alpha-Ga2O3 in R-3c | PET-OMAD-S (machine-learned potential) | bulk modulus B: 211 GPa; vs measured: bulk modulus = 220 GPa (powder, synchrotron X-ray diffraction in a diamond-anvil cell)
CaCl2-type CaBr2 in Pnnm | PET-OMAD-S (machine-learned potential) | bulk modulus B: 20 GPa
L12 Pd3Sn in Pm-3m | DFT (PBEsol) | bulk modulus B: 179 GPa
Ge-I | DFT (PBEsol) | bulk modulus B: 68 GPa; vs measured: bulk modulus = 77 GPa (experimental reference value)
TiTaAl2 in P4/mmm | MACE-MPA-0 (machine-learned potential) | bulk modulus B: 152 GPa
TiWMoAl in F-43m | PET-OMAD-S (machine-learned potential) | bulk modulus B: 192 GPa
LiBaSb in P6_3/mmc | DFT (PBEsol) | bulk modulus B: 33 GPa
cubic BAs in F-43m, +3% (001) biaxial strain | DFT (PBEsol) | bulk modulus B: 117 GPa; vs measured: unstrained BAs (cubic, F-43m): bulk modulus = 148 GPa
TiWRuAl in F-43m | r2SCAN meta-GGA | bulk modulus B: 208 GPa
HfTiN in Pmn2_1 | r2SCAN meta-GGA | bulk modulus B: 202 GPa
SrHgO2 in R-3m | DFT (PBEsol) | bulk modulus B: 62 GPa
TiLi2Al in Fm-3m | MACE-MPA-0 (machine-learned potential) | bulk modulus B: 53 GPa